## CdHgTe2 [P3m1, #156]
DFT-PBE results
formation energy: -0.32 eV/atom

## HfZr3S8 [Pmm2]
DFT-PBE results
formation energy: -1.32 eV/atom

## SnSeTe [P3m1, #156]
rSCAN results
density of states within about 0.2 eV of the Fermi level: 0.454 states/eV per atom
mean Fermi velocity: 6.783 10⁵ m/s

## LaYLu2O6 [Pm, #6], -2% [100] uniaxial strain
revTPSS results
remark: doubtful
hole mass (harmonic mean over directions): 1.016 m_e

## BaFe2PbO6 [P4/mmm, #123], biaxially strained by -1.6% in the (001) plane
DFT-PBEsol results
strain normal to the (001) plane: 1.465 %

## TiO2 [P3_221, #154], biaxially strained by -0.8% in the (0001) plane
PET-OMAD-S (machine-learned potential) results
volume: 19.5 Å³/atom
measured: unstrained TiO2 (P42/mnm): volume = 10.38 Å³/atom (diffraction)

## HfZrSe4, two-dimensional structure, biaxial strain ε∥ = +1%
PET-MAD-S 1.6 (machine-learned potential) results
lowest optical phonon at the zone centre (negative if imaginary): 54.19 cm⁻¹

## TiNb3Li4 [Im-3m, #229]
DFT-PBE results
calculated band gap: 0.00 eV